Calculated properties

zinc-blende GaN by vdW-DF2 => energy of formation -0.35 eV per atom [lab value: GaN (P63mc): formation enthalpy -160 kJ/mol (298 K, thermochemical tables)]
rhombohedral InNaO2 (R-3m, #166) by DFT-PBE => energy of formation -1.62 eV per atom
orthorhombic InLaO3 (Pnma, #62) by r²SCAN+rVV10 => energy of formation -2.86 eV per atom
monoclinic Sb2O5 (C2/c, #15) by MACE-MPA-0 (a learned potential that was trained on PBE), at its own relaxed structure and not DFT's => energy of formation -1.19 eV per atom [lab value: formation enthalpy -971.9 kJ/mol (298 K, Barin thermochemical tables)]
rhombohedral Ir3La (R-3m, #166) by PET-OMat (a learned potential that was trained on PBE), at its own relaxed structure and not DFT's => energy of formation -0.54 eV per atom
beta-FeSi2 by DFT-r2SCAN => energy of formation -0.28 eV per atom [lab value: formation enthalpy -18.6 kcal/mol (298 K)]
type-II clathrate Na3Si17 by DFT-PBEsol => energy of formation -0.03 eV per atom
zircon-type VGdO4 by PBE+D3 => energy of formation -3.02 eV per atom
orthorhombic CuSe3Br (Pmna, #53) by DFT-r2SCAN => energy of formation -0.19 eV per atom
gamma-CuI (F-43m, #216) by BEEF-vdW, with its ensemble's spread => energy of formation -0.16 eV per atom [lab value: formation enthalpy -67.8 kJ/mol, or -0.351 eV/atom (298.15 K)]
FeSi-type CrSi by BEEF-vdW => energy of formation -0.26 eV per atom [lab value: formation enthalpy -15 kcal/mol, or -0.325 eV/atom (298 K)]
C15 Ir2Sc by revPBE => energy of formation -0.74 eV per atom [lab value: formation enthalpy -198.9 kJ/mol (powder, direct synthesis calorimetry)]
β-SrCN2 (R-3m) by OFR2 => energy of formation -0.87 eV per atom [lab value: SrCN2 (phase not stated): formation enthalpy -72.5 kcal/mol (298 K)]
CeRh3 (Pm-3m) by optB88-vdW => energy of formation -0.64 eV per atom
wakefieldite (VCeO4) by B3LYP => energy of formation -3.36 eV per atom
orthorhombic Ga2EuSe4 (Fddd, #70) by DFT-HSE06 => energy of formation -1.20 eV per atom